Simulation summary

[DFT-PBEsol] rhombohedral HgB2ZrO6 (space group R-3): theoretical VBM–CBM gap = 2.31 eV
[rVV10] trigonal MoSnS3Se (space group P3m1): isotropic shear modulus μ (Hill approximation) = 23.56 GPa, polycrystalline Young's modulus (Hill) = 59.36 GPa, single-crystal elastic constant C11 = 125.7 GPa, single-crystal elastic constant C12 = 32.74 GPa, single-crystal elastic constant C13 = 15.79 GPa, single-crystal elastic constant C33 = 43.98 GPa
[CHGNet 0.3.0 (machine-learned potential)] monoclinic nickel tungstate, under uniaxial strain of -1.2% in the [100] direction: cell volume per atom = 11.2 Å^3/atom [measured: unstrained NiWO4 (P2/c): volume 10.65 Å³/atom (diffraction)]
[DFT (LDA)] tetragonal AlSiGeTaO8 (space group I-4m2), (001) in-plane biaxial strain of +0.5%: electron effective mass m* = 0.94 m_e
[DFT-PBEsol] monoclinic KH2PO3Te (space group Cm), under uniaxial strain of -1.2% in the [010] direction: electron effective mass m* = 0.60 m_e
[DFT (LDA)] 1T-tantalum diselenide (space group P-3m1), (0001) in-plane biaxial strain of -1.5%: density of states within about 0.2 eV of the Fermi energy = 0.466 states/eV per atom, average band velocity magnitude at EF = 6.110 10⁵ m/s, energy relative to the unstrained structure = 5.000 meV per atom, average in-plane stress (tensile positive) = -2.718 GPa
[PBE+D3(BJ)] Li2MgSb (space group P4/mmm), on the lattice of Li2MgBi: density of states within about 0.2 eV of the Fermi energy = 0.224 states/eV per atom, average band velocity magnitude at EF = 8.040 10⁵ m/s
[DFT (LDA)] hexagonal YRu3Si2 (space group P6/mmm), (11-20) in-plane biaxial strain of -1.5%: density of states within about 0.2 eV of the Fermi energy = 0.869 states/eV per atom, energy relative to the unstrained structure = 7.331 meV per atom, average in-plane stress (tensile positive) = -5.485 GPa